Volume: calculated and measured

C6H4BrClO (P21/c)
- calculated, r2SCAN+rVV10: 12.59 Å³/atom
- experiment: 13.05 Å³/atom (150 K, diffraction)

YAuGe (P63mc)
- calculated, PBE0: 20.77 Å³/atom
- calculated, PBEsol: 20.29 Å³/atom
- calculated, PBE: 21.23 Å³/atom
- calculated, HSE06: 20.81 Å³/atom
- calculated, LDA: 19.76 Å³/atom
- calculated, LAK: 21.75 Å³/atom
- calculated, vdW-DF3-opt2: 20.71 Å³/atom
- calculated, r2SCAN: 20.93 Å³/atom
- experiment: 20.52 Å³/atom (diffraction)

K2TcF6 (P-3m1)
- calculated, PET-MAD-S 1.6 (machine-learned potential): 14.5 Å³/atom
- calculated, r2SCAN+rVV10: 14.32 Å³/atom
- calculated, PBEsol: 14.65 Å³/atom
- calculated, r2SCAN: 14.79 Å³/atom
- experiment: 14.91 Å³/atom (213 K, diffraction)

PdTe2 (P-3m1)
- calculated, WC: 24.15 Å³/atom
- calculated, r2SCAN+D3: 24.31 Å³/atom
- calculated, MS1: 23.94 Å³/atom
- calculated, LAK: 27.55 Å³/atom
- calculated, PBE: 25.3 Å³/atom
- calculated, PBEsol: 23.9 Å³/atom
- calculated, LDA: 23.45 Å³/atom
- calculated, SevenNet-l3i5 (machine-learned potential): 25.29 Å³/atom
- experiment: 23.90 Å³/atom (113 K, diffraction)